Calculations on B4P3As (I-42m) with DFT-r2SCAN yield a calculated band gap Eg of 1.4 eV.

Calculations on a neutral Ge-on-Si antisite (site 8 of 8) in monoclinic Si2CGe (Cm, #8) (48-atom supercell) with GFN1-xTB (tight binding) yield a density of states within about 0.4 eV of the Fermi energy of 0.121 states/eV per atom.

With DFT-r2SCAN, we obtain for Hf6VSb2 (P31m) a density of states within about 0.4 eV of the Fermi energy of 0.729 states/eV per atom.

With r2SCAN+rVV10, we obtain for a neutral Au vacancy in orthorhombic AuFr4Br3 (Cmmm, #65) (32-atom supercell, elemental reference states) a ΔEf of 0.5 eV.

Calculations on Mo substituting for Pd in L12 PdCu3 (Pm-3m) (12.5% Mo) with TM yield a density of states within about 0.4 eV of the Fermi energy of 0.500 states/eV per atom.

With r2SCAN+SOC, we obtain for Sc-site Lu in hexagonal Pd3Sc3Mg2 (P6_3/mcm, #193) (1/12 substitution) a density of states within about 0.4 eV of the Fermi energy of 0.708 states/eV per atom.

With DFT-HSE06, we obtain for Nb substituting for Te in Ag2TeSe4 (Pbam) (1 in 4) a density of states within about 0.4 eV of the Fermi energy of 0.403 states/eV per atom.

With OFR2, we obtain for Nb-site Al in L12 Ir3Nb (1/8 substitution) (remark: doubtful) a substitutional energy of 0.7 eV.

With DFT-PBEsol, we obtain for monoclinic ordered Ru8Si0.5Ge0.5 (C2/m, #12) (remark: doubtful: it relaxed to a cell whose proportions differ from the given one's by over 8%) a formation enthalpy of 0.0 eV atom⁻¹.

Calculations on W-site Ag in hexagonal tungstic oxide (P6/mmm, #191) (1/6 substitution) with WC (remark: doubtful: it includes the strain energy of another functional's geometry) yield a substitutional energy of 12.7 eV.

Calculations on Si-site As in hexagonal Al2CaSi2 (P6_3/mmc, #194) (1/12 substitution) with HISS yield a density of states within about 0.4 eV of the Fermi energy of 0.111 states/eV per atom.

With DFT-HSE06, we obtain for F-site O in rhombohedral KSnF3 (potassium trifluorostannate(II)) (R-3, #148) (16.7% O doping) a lattice constant c of 16.26 Å, a mean shortest interatomic distance from the doping site of 2.029 Å and a ΔV_atom/V_atom of -3.907 %.

Calculations on the (010) surface of Al5NAs4 (Cm) (7.7 Å film) with HISS yield an electron affinity of 3.8 eV.

With DFT-r2SCAN, we obtain for Ag-site Pb (next to 8 Ag, 3 Mg and 1 Y) in monoclinic Ag6YMg (C2/m, #12) (8.33% Pb doping) a unit-cell parameter a of 9.460 Å, a length of lattice vector b of 4.401 Å, a lattice constant c of 8.374 Å, an avg. dopant–NN distance (12 neighbors) of 3.079 Å and a ΔV_atom/V_atom of 3.707 %.

With mBEEF, we obtain for Ga-site Zn in tetragonal AgGaSe2 (silver gallium diselenide) (P-4m2, #115) (1/8 substitution) a calculated largest gap near EF of 0.532 eV and a calculated gap between the highest occupied and lowest unoccupied levels of 0.000 eV. Experimentally, undoped AgGaSe2 (I-42d) has a band gap of 1.79 eV.

With DFT-PBEsol, we obtain for a (100) film of Ti2C (about 10 Å thick, with Cr for the outermost Ti) a mean distance to the closest neighbouring atom of 2.055 Å, a thickness d from the bottommost to the topmost atom of 8.540 Å and a nearest-neighbor distance between a substituted site and the rest of the film of 1.939 Å.

With DFT-PBEsol, we obtain for tetragonal SnZn2Se4 (P-42m, #111) a volume per atom of 25 A^3/atom.

With LDA+U, we obtain for a sheet of MnS2O6F2 (P-3) (3 layers) a cleaving energy of 0.3 J m-2.

Calculations on orthorhombic Al2BaSe4 (Cccm, #66) with TASK yield an electron effective mass of 0.59 m₀.

Calculations on the (110) tetragonal AlRh2Mo surface (P4/mmm, #123) (film 7.9 angstroms in thickness) with r2SCAN+D3(BJ)+SOC yield a surface energy γ of 3.1 J m-2.

With DFT-PBEsol, we obtain for the (110) tetragonal Zn4Pt5W surface (P4/mmm, #123) (film 5.9 angstroms in thickness) a density of states within about 0.2 eV of the Fermi energy of 0.456 states/eV per atom.

With DFT-r2SCAN, we obtain for a neutral Mg vacancy (next to 4 Te) in Mg4STe3 (Pmm2) (32-atom cell, from the pure elements) a ΔEf of 4.3 eV.

With DFT-HSE06, we obtain for rhombohedral Ga4NiCo2Ir (R-3m, #166) a density of states within about 0.2 eV of the Fermi energy of 0.217 states/eV per atom, a spin polarization around the Fermi energy of 5.04 % and a highest spin magnetic moment among all atomic sites of 1.546 μB.

With SCAN+rVV10, we obtain for Bi4Te4SO (P2/m) a harmonic mean of the directional hole effective masses of 0.124 m₀.